First-principles data

* hexagonal copper thiophosphate (Cu₃PS₄) [P6₃mc, hexagonal]: r2SCAN density 4.23 g/cc, E_compound − E_competing phases 17 meV per atom, E_coh 3.72 eV per atom
* D022 hafnium trialuminide(112) surface [I4/mmm, tetragonal]: PBE WF 4.0 eV
* hexagonal Gd₅Ni₃ [P6₃/mcm, hexagonal]: r2SCAN mean atomic volume 23 Å3/atom
* MoSi2-type Ti₂Pd: r2SCAN mean atomic volume 16 Å3/atom [expt.: volume 16.00 Å³/atom (diffraction)]
* rhombohedral KBiTe₂ [R3̄m, rhombohedral]: r2SCAN density 5.61 g/cc, E_coh 2.65 eV per atom
* LaScSi [I4/mmm]: r2SCAN magnetic moment per atom 0.3 Bohr magnetons per atom
* tetragonal strontium trisulfide (SrS₃) [P4̄2₁m, tetragonal]: r2SCAN+rVV10 E_f -1.2 eV per atom
* NaYSe2 [R-3m]: r2SCAN+rVV10 E_f -2.0 eV per atom
* Hf10N13 [C2/m]: r2SCAN E_f -1.8 eV per atom
* tetragonal Cs₃CaSnCl₇(001) surface [I4mm, tetragonal]: r2SCAN+rVV10 surface formation energy 0.1 J m⁻²
* rhombohedral HfNF [R3̄m, rhombohedral]: r2SCAN+D4 mean atomic volume 13 Å3/atom
* rhombohedral V₉Pt(0001) surface [R3̄m, rhombohedral]: PBE surface formation energy 2.5 J m⁻²
* monoclinic Th₂Ru₂Al(010) surface [C2/c, monoclinic]: RPBE nitrogen adsorption energy calculated with the RPBE functional -1.62 eV
* tetragonal La₂ThN₃(110) surface [I4/mmm, tetragonal]: PBE WF 1.6 eV
* cubic ErNiBi [F4̄3m, cubic]: LDA mean atomic volume 21 Å3/atom
* Rh6TlSb4 [P-6m2]: r2SCAN density 10.82 g/cc, E_compound − E_competing phases 51 meV per atom, E_coh 4.44 eV per atom, DOS at EF 0.45 per eV per atom
* tetragonal Pd₄PtSnP [P4/nmm, tetragonal]: r2SCAN E_f -0.5 eV per atom
* N-doped CuGaSe₂ (10^19 cm⁻³) grown at 850 °C with an anion share of 1 and a Cu share of 1: VASP (PBEsol with hybrid band edges) acceptor binding energy 0.0408 eV
* GaAs, doped with 10^18.7 cm⁻³ Be, grown at 900 °C with anion share 0: HSE (33% exact exchange) with Kumagai-Oba correction acceptor binding energy 0.0205 eV
* tetragonal PbErBiO₄ [P4₂/m, tetragonal]: r2SCAN mean atomic volume 19 Å3/atom
* GaN containing cadmium as an impurity: VASP (PBE) trap energy measured from the top of the valence band 0.4078 eV, base-10 logarithm of the hole capture coefficient -7.00 cm³/s, DLTS peak temp. 207 K, emission energy 2.80 eV
* GaAs with 10% GaP, doped with 10^18.1 cm⁻³ Mg, grown at 1000 °C with anion share 0 and 10^−2 bar of hydrogen, annealed at 500 °C: VASP (PBEsol) (remark: in holes, at the solubility limit) log₁₀ of the upper limit on doping in cm⁻³ 19.33
* La2TbAl6 [P6/mmm]: r2SCAN mean atomic volume 23 Å3/atom
* 1T-SiS2 [P-3m1]: r2SCAN computed minimum direct band gap 2.35 eV
* tetragonal lead(II) sulfate (PbSO₄) [I4₁/a, tetragonal]: PBEsol density 6.39 g/cc [expt.: PbSO4 (anglesite, Pnma): density 6.2 g/cm³ (given as specific gravity)]
* tetragonal CaLa₂S₃F₂ [I4/mmm, tetragonal]: r2SCAN density 4.57 g/cc, E_coh 5.72 eV per atom
* K3RhF6 [P21/c]: r2SCAN magnetic moment per atom 0.0 Bohr magnetons per atom
* trigonal MgSnI₄ [P3̄m1, trigonal]: HSE06 computed band gap 2.6 eV
* ZrAu2 [I4/mmm]: r2SCAN (remark: the magnetic order is undecided) magnetic moment per atom 0.0 Bohr magnetons per atom
* trigonal NiZr₂S₄ [P3̄m1, trigonal]: r2SCAN magnetic moment per atom 0.0 Bohr magnetons per atom
* CuMg2O2Cl [R-3m]: HSE06 computed band gap 3.6 eV
* tetragonal Ag₂Pt₂O₃ [I4₁/amd, tetragonal]: HSE06 computed band gap 1.5 eV